Simulation summary

## Mg2ZnCdS4 (I-4)
EV93 results
directionally averaged hole effective mass (harmonic mean): 0.650 m_0

## RbIn2TlSe4 (P-6m2)
DFT-PBEsol results
electron effective mass m*: 0.28 m_0

## GaAl3P3Sb (Cm)
optB88-vdW results
mean atomic volume: 22.9 Å³/atom

## Au3SF2 (Immm), +2.4% uniaxial strain along [100], other dimensions held
r2SCAN+D3(BJ) results
remark: without LO-TO splitting
maximum zone-center phonon frequency (no LO-TO splitting): 343 cm⁻¹

## Cr2Mn3Al (P4/mmm), under 10 GPa pressure
DFT-PBEsol results
mean atomic volume: 10.7 Å³/atom

## LaPdIn2 (Cmcm)
DFT-HSE06 results
mean atomic volume: 23.8 Å³/atom
measured: volume 23.24 Å³/atom (diffraction)

## Bi2Sc2AlN5 (R3m)
BEEF-vdW results
mean atomic volume: 13.2 Å³/atom

## LiInSe2 (I-42d), at the lattice parameters of LiGaSe2
DFT-PBEsol results
lowest optical phonon frequency at Γ (imaginary shown as negative): 45.14 cm⁻¹
mean high-frequency relative permittivity: 6.260
long-wavelength refractive index n_∞ averaged over polarisation directions: 2.502
birefringence n_∥ − n_⊥ relative to the optic axis: 0.019
measured: LiInSe2 (Pna21): refractive index 2.4118 (single crystal, at 600 nm, least principal value, as-grown crystal, n_X)

## Ge3C (P-3m1)
DFT-PBEsol results
elastic tensor component C33: 227.2 GPa
elastic tensor component C44: 51.45 GPa
ν_VRH: 0.276
hardness (Vickers, empirical estimate): 7.389 GPa
longitudinal wave velocity of the polycrystalline aggregate: 5.307 km/s
transverse wave speed c_T in a polycrystalline solid: 2.952 km/s

## Pt2CuGa (I4/mmm)
DFT-HSE06 results
density of states within about 0.2 eV of the Fermi energy: 0.196 states/eV per atom
mean Fermi velocity ⟨v_F⟩: 12.29 10⁵ m/s

## TaW2MoAs4 (Pmm2)
rev-vdW-DF2 results
calculated band-gap energy: 0.00 eV

## Zr3SeS5 (R3), +1% biaxial strain parallel to (0001)
HSE06+D3 results
calculated band-gap energy: 1.73 eV

## Pb4GeSn3 (Amm2)
DFT-r2SCAN results
longest Pb–neighbour distance in the first coordination sphere: 3.000 Å

## rhombohedral KNbO3 (R3m), +1.6% biaxial strain in the (11-20) plane
DFT-r2SCAN results
strain energy per atom: 4.480 meV/atom
average in-plane normal stress (+ tensile, − compressive): 3.629 GPa

## SrAg2PbS4 (I222), at the lattice parameters of SrAg2GeS4
DFT-r2SCAN results
density of states within about 0.2 eV of the Fermi energy: 0.490 states/eV per atom

## Ti5VC6 (P-3m1)
DFT-r2SCAN results
phonon-limited in-plane resistivity ρ_ab at 300 K: 47.65 μΩ cm
phonon-limited resistivity along the c axis at 300 K: 48.29 μΩ cm
λ_ep: 0.558
average distance an electron travels between collisions at 300 K: 5.250 nm

## Cd3Hg2SeTe4 (R3m), -2.4% biaxial strain parallel to (10-10)
HISS results
calculated band-gap energy: 0.93 eV

## Sn4SiGe5 (Imm2), -1% biaxial strain parallel to (010)
DFT-PBEsol results
mean atomic volume: 26.7 Å³/atom

## Ga2AlP3 (P3m1), under biaxial strain of +2% in the (0001) plane, other dimensions fixed
DFT-PBEsol results
calculated band-gap energy: 1.44 eV

## YRu2SiP (I4mm)
DFT (LDA) results
density of states within about 0.2 eV of the Fermi energy: 0.340 states/eV per atom

## Sr2Sc2Si2PN5 (P1)
vdW-DF2 results
remark: doubtful: it includes the strain energy of another functional's geometry
ΔH_f: -1.42 eV atom⁻¹

## Al4As3Sb (P3m1)
DFT-HSE06 results
calculated band-gap energy: 1.31 eV

## Ba2ReH7 (Cm), +0.8% biaxial strain parallel to (001)
DFT-r2SCAN results
mean atomic volume: 14.6 Å³/atom

## NbMo2 (Fmmm)
PET-OMAD-S (machine-learned potential) results
ΔH_f: -0.05 eV atom⁻¹